Simulation summary

- CsSnCl3 (P6_3/mmc): r2SCAN+rVV10 magnetization M 0.00 μB/atom
- NbNiP2 (Pnma): r2SCAN, from the Fermi surface mean plasma energy ħω_p 2.74 eV
- ScMo2B6 (R-3m): linear response in PBEsol electron-phonon coupling constant λ 0.74
- KNa(NO2)2 (Pmm2): r2SCAN meta-GGA volume 15.9 Å³/atom
- BaPtSe (Cmcm): HSE06 hybrid DFT calculated band-gap energy 0.95 eV
- Li5BaZn4 (R-3m): r2SCAN meta-GGA volume 20.3 Å³/atom
- Ba2InAlO5 (P6_3/mmc): r2SCAN meta-GGA volume 16.3 Å³/atom [expt.: volume = 15.78 Å³/atom (diffraction)]
- Rb2PtF6 (P-3m1): r2SCAN meta-GGA E_form -2.39 eV/atom
- KCo2As2 (I4/mmm): DFT (PBEsol) magnetization M 0.00 μB/atom
- Na2Lu2B2TeO10 (P21/c): r2SCAN with independent particles and HSE06's gap, at 589 nm birefringence at 589 nm (if below the direct band gap) 0.016, refractive index at 589 nm (for photon energies below the direct gap) 1.80
- NaLiO (P2_13): vdW-DF3-opt2 mass density 2.22 g/cm³, formation energy with respect to competing phases 35 meV per atom
- BaCdSnAs2 (Cmc2_1): r2SCAN meta-GGA electronic dielectric constant 11.39
- Li3BaCd2 (P6/mmm): DFT (PBEsol) mass density 4.26 g/cm³, density of states at the Fermi energy 0.44 per eV per atom
- Cu3Ge4Te2I7 (P3m1): HSE06+D3 calculated lowest direct bandgap 1.06 eV, mass density 5.88 g/cm³
- PbI2 (Pnma): r2SCAN+rVV10 indirect-gap exciton binding energy corrected for screening by lattice polarization 0.0424 eV, ground-state exciton binding energy including lattice screening 0.0424 eV, lowest-exciton radius r_exc including lattice polarization 11.2 Å, phonon energy ħω below which 90% of the lattice screening arises 15 meV, relative reduction in the lowest exciton's binding energy due to phonon screening 58 %, ratio of direct exciton binding energy to highest polar phonon energy 3.22
- Cs2Ba2NH3 (R-3m): G0W0@r2SCAN (with r2SCAN's spin-orbit coupling added) calculated smallest direct gap from G0W0 with spin-orbit coupling 2.07 eV, calculated energy difference between the lowest direct and fundamental quasiparticle gaps (G₀W₀ including spin–orbit coupling) 0.00 eV